Calculated properties

Crystal & Symmetry & System & Method & Remark & Result & experiment \\
\hline
clinopyroxene MgGeO3 & C2/c & +1.2% uniaxial strain along [001] & rigid-ion Morse (force field) & - & elastic strain energy -0.383 meV per atom; uniaxial tensile stress (negative in compression) -1.747 GPa & - \\
W3S5Te & - & 2D sheet, both in-plane lattice constants changed by +1.5% & GFN1-xTB (tight binding) & - & calculated band gap E_g 1.85 eV & - \\
rock-salt NbC & Fm-3m & - & revPBE & - & mean density of states in a window of roughly ±0.2 eV centred on E_F 0.375 states/eV per atom; Fermi velocity averaged over the Fermi surface 7.963 10⁵ m/s & - \\
La2TaNbO8 & No. 5 & (100) in-plane biaxial strain of -1.5% & DFT (r2SCAN) & - & maximum first-shell bond length around tantalum 1.943 Å; strain along the (100) plane normal 1.263 % & - \\
MnFe7 & No. 65 & - & WC & - & net spin moment 1.98 μB/atom & - \\
NiAs-type MoN & P63/mmc & +3% uniaxial strain along [11-20] & PET-OMat-S (machine-learned potential) & - & elastic strain energy 10.48 meV per atom; uniaxial tensile stress (negative in compression) 10.66 GPa & - \\
Ti3Mo2Cu5 & P3m1 & at 15 GPa & DFT (r2SCAN) & - & ΔV/V_0 -8.047 % & - \\
CeCoO3 & R-3c & - & PET-OMat-S (machine-learned potential) & - & average volume per atom 11.7 Å³ per atom & - \\
Zr2VS4Se2 & - & 2D sheet & DFT-PBE & - & calculated band gap E_g 0.00 eV & - \\
Ir5B4 & No. 194 & - & DFT (r2SCAN) & - & calculated band gap E_g 0.00 eV & - \\
V4AlSe8 & F-43m & on the lattice of V4AlS8 & DFT (r2SCAN) & - & mean density of states in a window of roughly ±0.4 eV centred on E_F 0.150 states/eV per atom; maximum site-projected spin moment 1.284 μB & - \\
RuAl2 & No. 139 & 10 GPa & DFT-PBEsol & - & average volume per atom 13.1 Å³ per atom & - \\
WMoSi4 & No. 12 & (001) in-plane biaxial strain of +0.75% & DFT-PBE & - & mean density of states in a window of roughly ±0.2 eV centred on E_F 0.095 states/eV per atom; elastic strain energy 2.302 meV per atom; avg. in-plane stress (+ = tension) 3.635 GPa & - \\
MgZn3S4 & No. 6 & - & vdW-DF-C09 & - & electron effective mass m* 0.19 mₑ & - \\
hexagonal close-packed ruthenium & - & (0001) in-plane biaxial strain of +1% & DFT (LDA) & - & frequency of the lowest Γ-point optical mode (negative values denote imaginary frequencies) 208.1 cm^-1 & - \\
TiRh2CuAl8 & Cmmm & - & MACE-MPA-0 (machine-learned potential) & - & E_form -0.36 eV/atom & - \\
In2GaAlAs4 & No. 25 & - & hybrid DFT (HSE06) & - & calculated direct band gap 0.840 eV & - \\
Mg3Al2N4 & C2/c & -1.5% biaxial strain in the (010) plane & PBE+D3(BJ) & - & calculated direct band gap 2.921 eV & - \\
orthorhombic osmium diboride & No. 59 & - & DFT (r2SCAN) & - & mean density of states in a window of roughly ±0.2 eV centred on E_F 0.185 states/eV per atom; m.p. 2131 K & melting point 1870 °C \\
zinc silicate & No. 122 & - & DFT-PBE & - & average volume per atom 11.7 Å³ per atom & Zn2SiO4 (R-3): volume 12.52 Å³/atom (diffraction) \\
LiBaGaP2 & No. 119 & - & HSE06@PBE & - & calculated band gap E_g 1.06 eV & - \\
W2Mo2Se3Te5 & No. 6 & - & r²SCAN+D3(BJ) & - & average volume per atom 24.0 Å³ per atom & - \\
RhCoAl2 & No. 225 & - & DFT (LDA) & - & frequency of the lowest Γ-point optical mode (negative values denote imaginary frequencies) 224.9 cm^-1 & - \\
InAl3O6 & R3 & - & TPSS & doubtful: it includes the strain energy of another functional's geometry & E_form -2.71 eV/atom & - \\